Simulation summary

When Fr2NaGaCl5F (I4mm) ([110]–[001] shear strain: +5.4%) is calculated with r2SCAN, the calculated bandgap energy is 3.60 eV.
When Pd (Fm-3m) ((110) biaxial strain, ε = -0.8%) is calculated with GFN1-xTB (tight binding), the mean atomic volume is 15.8 Å^3/atom. Experimentally, unstrained Pd (Fm-3m) has a volume of 14.71 Å³/atom (diffraction).
When TaB4 (P6_3/mmc) is calculated with r2SCAN, the C33 is 787.7 GPa, the C44 is 183.6 GPa, the νH is 0.241, the speed of sound (longitudinal, polycrystalline) is 7.578 km/s, the shear sound speed (polycrystalline) is 4.427 km/s and the ΘD (elastic) is 709.6 K.
We ran PBEsol on Ba2ScO3Cl (P4/nmm) and found that its calculated minimum direct energy gap is 3.716 eV.
We ran SevenNet-0 (machine-learned potential) on AlCoMoNi (Pmmm) and found that its formation energy from the elements is -0.25 eV/atom.
When SrNiSn3 (Fmm2) is calculated with r2SCAN, the electronic density of states near the Fermi level (within about 0.4 eV) is 0.349 states/eV per atom.
When K3Ta2AsO9 (P-3m1) is calculated with HSE06, the calculated bandgap energy is 4.26 eV.
When Ca2ZrSnN4 (P2/m) (P = 6 GPa) is calculated with r2SCAN, the calculated bandgap energy is 1.49 eV.
When LaRhAl5 (P4/mmm) is calculated with r2SCAN, the electrical resistivity at 300 K is 12.8 μΩ-cm.
When LiNbRhGa (F-43m) is calculated with LDA, the calculated minimum direct energy gap is 0.981 eV.
When BeAg2TiSe4 (I-4) (at 1 GPa) is calculated with r2SCAN, the unit-cell edge length a is 5.828 Å, the unit-cell parameter c is 10.81 Å, the crystallographic density Dx is 5.324 g/cm3, the avg. NN distance rNN is 2.350 Å, the shortest center-to-vertex distance in the Se coordination polyhedron is 2.224 Å and the maximum first-shell Se–neighbour separation r_max is 2.650 Å.
When In4Se3S (R3m) (-1% uniaxial strain along [11-20]) is calculated with r2SCAN+D3(BJ), the strain energy per atom is 0.568 meV atom⁻¹ and the uniaxial stress (tension positive) is -0.638 GPa.